Calculated properties

Crystal, Space group, Case, experiment, Functional, Result
La2FeGe4, "Amm2, no. 38", -, -, GGA-PBEsol, average volume per atom 21.2 Å^3/atom
YPdGa2, Cmcm, "neutral Pd-on-Y antisite, 32-atom cell, from the pure elements", -, r²SCAN, ΔE_f 2.40 eV
MgCdZn4S6, "P3m1, no. 156", -, -, HSE06, theoretical maximum bandgap in the neighbourhood of the Fermi energy 2.829 eV; theoretical occupied-unoccupied gap 2.829 eV
La2Zn6Ge3, "P-62m, no. 189", -, volume = 19.41 Å³/atom (diffraction), MACE-MPA-0 (machine-learned potential), average volume per atom 19.7 Å^3/atom